## LiBaLaS3 (space group Pnma)
DFT (r2SCAN) results
volume: 24.3 Å³ per atom

## AgUF6 (space group R-3)
r2SCAN+U results
volume: 17.7 Å³ per atom

## Sc3Ni4P4 (space group Immm)
DFT (r2SCAN) results
volume: 13.3 Å³ per atom

## α-Mn-type Hf5Re24
DFT (r2SCAN) results
volume: 15.8 Å³ per atom

## Y4Pd3Al (space group Pmm2)
DFT (r2SCAN) results
volume: 23.0 Å³ per atom

## MgSiSe3 (space group P21/c)
r2SCAN+rVV10 results
volume: 25.5 Å³ per atom

## C7H11CuI2N2 (space group C2/m)
r2SCAN+rVV10 results
volume: 11.6 Å³ per atom
lab value: volume 12.62 Å³/atom (296 K, diffraction)

## NbV2Ir3 (space group P4/mmm)
DFT (r2SCAN) results
volume: 14.4 Å³ per atom

## LuBr2Cl (space group C2/m)
r2SCAN+rVV10 results
volume: 31.6 Å³ per atom

## Ce2I3Cl2 (space group C2/m)
r2SCAN+U results
volume: 36.4 Å³ per atom

## IrPd2Sn4 (space group R-3m)
DFT (r2SCAN) results
volume: 21.0 Å³ per atom

## Li8Pb3 (space group R-3m)
DFT (r2SCAN) results
volume: 18.9 Å³ per atom
lab value: volume 19.03 Å³/atom (diffraction)

## Fe14CoIr (space group Cmmm)
DFT (r2SCAN) results
volume: 11.9 Å³ per atom

## MgTe (space group Pm-3n)
r2SCAN+rVV10 results
volume: 41.5 Å³ per atom
lab value: MgTe (P63mc): volume 32.42 Å³/atom (diffraction)

## Ca2(Cl2)(SO4)2 (space group C2/m)
DFT (r2SCAN) results
volume: 15.9 Å³ per atom

## Y6AgIn5 (space group Cmmm)
DFT (r2SCAN) results
volume: 26.1 Å³ per atom

## TiVB (space group Cmcm)
DFT (r2SCAN) results
volume: 11.9 Å³ per atom

## Ac2PaNpN6 (space group P21/c)
DFT (r2SCAN) results
volume: 15.9 Å³ per atom

## KNaSi2O5 (space group P21/c)
DFT (r2SCAN) results
volume: 13.5 Å³ per atom
lab value: volume 14.52 Å³/atom (diffraction)

## Fe4Pt5Ag (space group P4/mmm)
DFT (r2SCAN) results
volume: 14.4 Å³ per atom

## Ti4VNi3 (space group P4/mmm)
DFT (r2SCAN) results
volume: 13.9 Å³ per atom

## Hf3Pd4In (space group P4/mmm)
DFT (r2SCAN) results
volume: 18.0 Å³ per atom

## Ba2MgIn2P4 (space group C2/m)
r2SCAN+rVV10 results
volume: 25.6 Å³ per atom

## Rb2LiSbCl6 (space group Fm-3m)
r2SCAN+rVV10 results
volume: 27.2 Å³ per atom

## La4Co3O10 (space group Fmm2)
r2SCAN+U results
volume: 12.2 Å³ per atom

## UAs2O6 (space group C2/m)
r2SCAN+rVV10 results
volume: 13.6 Å³ per atom

## Gd(SeO3)F (space group P-1)
DFT (r2SCAN) results
volume: 17.0 Å³ per atom

## AuSn (space group Fm-3m)
DFT (r2SCAN) results
volume: 23.1 Å³ per atom
lab value: AuSn (P63/mmc): volume 22.35 Å³/atom (diffraction)

## Ti5AuIn4 (space group P4/mmm)
DFT (r2SCAN) results
volume: 18.6 Å³ per atom

## Rh2ZnB2 (space group I4/mmm)
DFT (r2SCAN) results
volume: 10.9 Å³ per atom

## RbNiScCl6 (space group P312)
r2SCAN+U+rVV10 results
volume: 28.1 Å³ per atom

## Sr3Mn2TaO9 (space group P-3m1)
r2SCAN+U results
volume: 12.0 Å³ per atom